Simulation summary

Task: estimate the CHGNet 0.3.0 (machine-learned potential) result for SnGe$_{9}$Si$_{2}$ (P3m1) ((0001) biaxial strain, ε = +2.4%).
Answer: average volume per atom 24.5 Å^3/atom

Task: estimate the DFT (PBEsol) result for Na2La2Zr3O10 (I4/mmm).
Answer: average volume per atom 14.4 Å^3/atom

Task: estimate the PBE+D3(BJ) result for α-quartz SiO$_{2}$ ((11-20) biaxial strain, ε = -1.5%).
Answer: average volume per atom 12.1 Å^3/atom
Measurements on unstrained SiO2 (P3221) find a volume of 12.55 Å³/atom (diffraction).

Task: estimate the DFT (PBEsol) result for FeNi2O4 (Fd-3m) (+1% biaxial strain in the (001) plane) (remark: doubtful).
Answer: average volume per atom 9.1 Å^3/atom

Task: estimate the DFT (PBEsol) result for PbSnO$_{3}$ (P4mm).
Answer: average volume per atom 13.7 Å^3/atom
Experiment gives PbSnO3 (Fd-3m) a volume of 15.39 Å³/atom (diffraction).

Q: What does PET-OMat-S (machine-learned potential) give for orthorhombic MnP (Pnma) ([010] axis strained uniaxially by -1.5%)?
A: The average volume per atom is 12.0 Å^3/atom.
Experiment gives unstrained MnP (Pnma) a volume of 12.34 Å³/atom (diffraction).

Q: What does MACE-MPA-0 (machine-learned potential) give for InGaN$_{2}$ (R3m)?
A: The average volume per atom is 13.8 Å^3/atom.

Q: What does rev-vdW-DF2 give for WMoS$_{2}$Se$_{2}$ (P-6m2) ((0001) biaxial strain, ε = -3.6%)?
A: The average volume per atom is 18.2 Å^3/atom.

Q: What does PET-OMAD-S (machine-learned potential) give for In5AlN6 (Cm) (+0.75% uniaxial strain along [100])?
A: The average volume per atom is 14.6 Å^3/atom.

Task: estimate the PET-OMat-S (machine-learned potential) result for Ta2WSi6 (C222).
Answer: average volume per atom 14.3 Å^3/atom

Task: estimate the PET-OMat-S+D3(BJ) (machine-learned potential) result for I-AuBr (I4$_{1}$/amd).
Answer: average volume per atom 28.2 Å^3/atom
In experiments on it, the volume is 27.85 Å³/atom (diffraction).

Q: What does DFT (PBE) give for La$_{5}$AgPb$_{3}$ (P6$_{3}$/mcm) ((10-10) biaxial strain, ε = +0.8%)?
A: The average volume per atom is 33.1 Å^3/atom.